DFT results

formula; symmetry; case; functional; result; measured
rock-salt InN; -; on the lattice of HfN; optB88-vdW; "Hill shear modulus 143.2 GPa; Hill-averaged Young's modulus 369.7 GPa; single-crystal elastic constant C11 505.8 GPa; single-crystal elastic constant C12 189.2 GPa; single-crystal elastic constant C44 133.9 GPa"; -
Sc3InAlN5; C2/m, No. 12; -; PET-OMat-S (machine-learned potential); "Hill shear modulus 124.9 GPa; Hill-averaged Young's modulus 309.6 GPa; maximum phonon frequency at Γ (simulation cell) 649.6 cm-1; energy relative to the ordered Imm2 structure -14.56 meV atom⁻¹; Poisson's ratio (Voigt–Reuss–Hill average) 0.239; polycrystalline longitudinal elastic wave velocity vl 8.432 km/s"; -
TiSiO4; I41md, No. 109; -; MACE-MPA-0 (machine-learned potential); "Hill shear modulus 140.8 GPa; Hill-averaged Young's modulus 354.3 GPa; single-crystal elastic constant C11 465.9 GPa; single-crystal elastic constant C12 33.41 GPa; single-crystal elastic constant C13 173.9 GPa; single-crystal elastic constant C33 565.5 GPa"; -
Pt2Zn3; P63/mmc, No. 194; -; PET-OMat-S (machine-learned potential); "Hill shear modulus 18.32 GPa; Hill-averaged Young's modulus 51.97 GPa; single-crystal elastic constant C11 108.5 GPa; single-crystal elastic constant C12 92.43 GPa; single-crystal elastic constant C13 101.6 GPa; single-crystal elastic constant C33 193.1 GPa"; -
CsP2BiSe6; P21; -; PET-OMat-S (machine-learned potential); "Hill shear modulus 3.96 GPa; Hill-averaged Young's modulus 10.53 GPa; Poisson's ratio (Voigt–Reuss–Hill average) 0.330; polycrystalline longitudinal elastic wave velocity vl 1.857 km/s; shear sound speed (polycrystalline) 0.935 km/s; Debye temperature from elastic constants 98.12 K"; -
CsCdSb; P4/nmm, No. 129; -; PET-OMAD-S (machine-learned potential); "Hill shear modulus 11.47 GPa; Hill-averaged Young's modulus 28.38 GPa; single-crystal elastic constant C11 38.48 GPa; single-crystal elastic constant C12 6.59 GPa; single-crystal elastic constant C13 12.08 GPa; single-crystal elastic constant C33 24.97 GPa"; -
RhTi5Al6; P4/mmm; -; MACE-MPA-0 (machine-learned potential); "Hill shear modulus 71.22 GPa; Hill-averaged Young's modulus 180.7 GPa; single-crystal elastic constant C11 230.7 GPa; single-crystal elastic constant C12 51.60 GPa; single-crystal elastic constant C13 109.7 GPa; single-crystal elastic constant C33 168.4 GPa"; -
In3Ga2AlP6; Cm, No. 8; -; PET-OMAD-S (machine-learned potential); "Hill shear modulus 34.89 GPa; Hill-averaged Young's modulus 90.04 GPa"; -
CsGeI3; Pm-3m, No. 221; on the lattice of CsSnI3; PBE; "Hill shear modulus 6.72 GPa; Hill-averaged Young's modulus 15.91 GPa; single-crystal elastic constant C11 18.38 GPa; single-crystal elastic constant C12 3.40 GPa; single-crystal elastic constant C44 6.25 GPa"; -
Al2PAs; R3m; -; MACE-MPA-0 (machine-learned potential); "Hill shear modulus 39.02 GPa; Hill-averaged Young's modulus 102.4 GPa; total-energy difference E − E_Cc 7.77 meV atom⁻¹"; -
InGaSe2; P-6m2; -; MACE-MPA-0+D3(BJ) (machine-learned potential); "Hill shear modulus 17.62 GPa; Hill-averaged Young's modulus 44.71 GPa; single-crystal elastic constant C11 77.03 GPa; single-crystal elastic constant C12 27.97 GPa; single-crystal elastic constant C13 11.65 GPa; single-crystal elastic constant C33 47.25 GPa"; -
NaCl-type LaBi; -; -; PET-OMat-S (machine-learned potential); "Hill shear modulus 22.64 GPa; Hill-averaged Young's modulus 58.41 GPa; single-crystal elastic constant C11 111.0 GPa; single-crystal elastic constant C12 14.09 GPa; single-crystal elastic constant C44 12.84 GPa"; -
PdPtSbAs; P3m1; -; PET-MAD-S 1.6 (machine-learned potential); "Hill shear modulus 23.37 GPa; Hill-averaged Young's modulus 65.48 GPa; single-crystal elastic constant C11 151.4 GPa; single-crystal elastic constant C12 89.81 GPa; single-crystal elastic constant C13 86.45 GPa; single-crystal elastic constant C33 162.4 GPa"; -
Mg4SnSiO8; F-43m, No. 216; -; optB88-vdW; "Hill shear modulus 80.00 GPa; Hill-averaged Young's modulus 203.6 GPa; single-crystal elastic constant C11 233.7 GPa; single-crystal elastic constant C12 106.8 GPa; single-crystal elastic constant C44 93.41 GPa"; -
CaAgGe; P-62m; -; PET-OMAD-S (machine-learned potential); "Hill shear modulus 27.59 GPa; Hill-averaged Young's modulus 72.25 GPa; single-crystal elastic constant C11 92.67 GPa; single-crystal elastic constant C12 44.22 GPa; single-crystal elastic constant C13 50.43 GPa; single-crystal elastic constant C33 92.95 GPa"; -
In2SeS; R3m, No. 160; -; LDA; "Hill shear modulus 18.67 GPa; Hill-averaged Young's modulus 48.05 GPa; single-crystal elastic constant C11 76.27 GPa; single-crystal elastic constant C12 27.32 GPa; single-crystal elastic constant C13 22.25 GPa"; -
BaCaZn2Ge2; P-6m2, No. 187; -; MACE-MPA-0 (machine-learned potential); "Hill shear modulus 25.58 GPa; Hill-averaged Young's modulus 64.31 GPa; single-crystal elastic constant C11 99.28 GPa; single-crystal elastic constant C12 31.03 GPa; single-crystal elastic constant C13 28.00 GPa; single-crystal elastic constant C33 48.97 GPa"; -
HgTe; F-43m; -; WC; "Hill shear modulus 15.77 GPa; Hill-averaged Young's modulus 42.69 GPa; single-crystal elastic constant C44 23.03 GPa; shear sound speed (polycrystalline) 1.420 km/s; Debye temperature from elastic constants 145.6 K"; shear modulus = 14.7 GPa, Young's modulus = 39.4 GPa (290 K, Hill average from single-crystal stiffnesses), C44 = 22.2 GPa, Debye temperature = 142 K (zinc blende, from elastic constants)
CeGdCuO4; Cmcm, No. 63; -; MACE-MPA-0 (machine-learned potential); "Hill shear modulus 57.63 GPa; Hill-averaged Young's modulus 152.8 GPa"; -
RbAlO2; Fd-3m, No. 227; -; LAK; "Hill shear modulus 47.94 GPa; Hill-averaged Young's modulus 124.5 GPa; single-crystal elastic constant C11 130.6 GPa; single-crystal elastic constant C12 89.43 GPa; single-crystal elastic constant C44 83.45 GPa"; -
Ni6ZnAlC2; P4/mmm, No. 123; -; MACE-MPA-0 (machine-learned potential); "Hill shear modulus 67.36 GPa; Hill-averaged Young's modulus 179.9 GPa; single-crystal elastic constant C11 329.8 GPa; single-crystal elastic constant C12 110.3 GPa; single-crystal elastic constant C13 110.5 GPa; single-crystal elastic constant C33 317.1 GPa"; -
rock-salt PbS; -; -; PBE; "Hill shear modulus 30.31 GPa; Hill-averaged Young's modulus 76.39 GPa; single-crystal elastic constant C11 125.5 GPa; single-crystal elastic constant C12 16.77 GPa; single-crystal elastic constant C44 20.06 GPa"; shear modulus = 33 GPa (cubic, 293 K, polycrystal average from single-crystal data), Young's modulus = 70.4 GPa (ultrasonic pulse echo), C11 = 127 GPa (rock salt, 300 K), C12 = 29.8 GPa (galena, single crystal, 298 K), C44 = 24.8 GPa (300 K)
wurtzite MgTe; P63mc; -; MACE-MPA-0 (machine-learned potential); "Hill shear modulus 12.13 GPa; Hill-averaged Young's modulus 32.57 GPa; single-crystal elastic constant C11 50.29 GPa; single-crystal elastic constant C12 27.96 GPa; single-crystal elastic constant C13 22.55 GPa; single-crystal elastic constant C33 63.88 GPa"; -
H2FeO2; P-3m1, No. 164; -; r2SCAN+rVV10; "Hill shear modulus 34.71 GPa; Hill-averaged Young's modulus 87.85 GPa; single-crystal elastic constant C11 136.9 GPa; single-crystal elastic constant C12 55.80 GPa; single-crystal elastic constant C13 31.25 GPa; single-crystal elastic constant C33 80.52 GPa"; -
K2NbSbO6; Fm-3m, No. 225; -; SevenNet-0 (machine-learned potential); "Hill shear modulus 101.7 GPa; Hill-averaged Young's modulus 249.3 GPa; Poisson's ratio (Voigt–Reuss–Hill average) 0.226; polycrystalline longitudinal elastic wave velocity vl 7.670 km/s; shear sound speed (polycrystalline) 4.563 km/s; Debye temperature from elastic constants 636.0 K"; -
ZrWMo4N6; P3m1, No. 156; -; PET-MAD-S 1.6 (machine-learned potential); "Hill shear modulus 171.5 GPa; Hill-averaged Young's modulus 430.9 GPa; single-crystal elastic constant C11 445.8 GPa; single-crystal elastic constant C12 189.1 GPa; single-crystal elastic constant C13 206.5 GPa; single-crystal elastic constant C33 584.5 GPa"; -
Ag2MgHfSe4; P-3m1, No. 164; -; PET-OMat-S (machine-learned potential); "Hill shear modulus 9.73 GPa; Hill-averaged Young's modulus 27.22 GPa; single-crystal elastic constant C11 47.13 GPa; single-crystal elastic constant C12 26.26 GPa; single-crystal elastic constant C13 40.56 GPa; single-crystal elastic constant C33 168.2 GPa"; -
zinc-blende HgSe; F-43m; on the lattice of CdSe; PBEsol; "Hill shear modulus 13.23 GPa; Hill-averaged Young's modulus 36.89 GPa; single-crystal elastic constant C11 67.14 GPa; single-crystal elastic constant C12 53.91 GPa; single-crystal elastic constant C44 20.97 GPa; Poisson's ratio (Voigt–Reuss–Hill average) 0.395"; "unstrained HgSe (F-43m): shear modulus = 14.8 GPa (isotropic average of measured elastic constants), C12 = 43.1 GPa (at 300 K, by pulse-echo sound-velocity measurements), Poisson's ratio = 0.361 (isotropic average of measured elastic constants); unstrained HgSe (zinc blende, F-43m): C11 = 62.2 GPa (292 K, ultrasound), C44 = 22.7 GPa (292 K, ultrasound)"
TiNb2TaO8; Pm, No. 6; -; SevenNet-0 (machine-learned potential); "Hill shear modulus 66.59 GPa; Hill-averaged Young's modulus 178.3 GPa"; -
HgZnSe2; P3m1, No. 156; -; MACE-MPA-0+D3(BJ) (machine-learned potential); "Hill shear modulus 14.70 GPa; Hill-averaged Young's modulus 40.37 GPa; single-crystal elastic constant C11 75.49 GPa; single-crystal elastic constant C12 39.63 GPa; single-crystal elastic constant C13 37.97 GPa; single-crystal elastic constant C33 99.49 GPa"; -
Sn2PbSi; R3m, No. 160; -; PET-OMat-S (machine-learned potential); "Hill shear modulus 20.31 GPa; Hill-averaged Young's modulus 51.55 GPa; single-crystal elastic constant C11 68.61 GPa; single-crystal elastic constant C12 24.30 GPa; single-crystal elastic constant C13 18.68 GPa; single-crystal elastic constant C33 74.32 GPa"; -
zinc-blende HfC; -; -; PBE; "Hill shear modulus 28.21 GPa; Hill-averaged Young's modulus 79.96 GPa; relative energy (rocksalt phase = 0) 656.3 meV atom⁻¹"; HfC (Fm-3m): shear modulus = 193 GPa (polycrystal, 298 K, C/Hf 0.967, adjusted to zero porosity), Young's modulus = 428 GPa (nanoindentation)